## Ac$_2$GeCl$_2$ [P$\bar{3}$m1]
DFT-PBE results
total magnetic moment per atom: 0.00 μB/atom

## TaIrSi [Pnma]
DFT (r2SCAN) results
average volume per atom: 14.7 Å³/atom
lab value: volume 14.64 Å³/atom (diffraction)

## NaScTe$_2$ [Pnma]
DFT (r2SCAN) results
average volume per atom: 28.5 Å³/atom

## Ta$_2$TeSe$_3$ [Pm]
r2SCAN+rVV10 results
density: 8.50 g cm⁻³
energy above the convex hull of competing phases: 15 meV/atom
atomization energy per atom: 5.34 eV atom⁻¹
electronic DOS g(E$_F$): 0.53 per eV per atom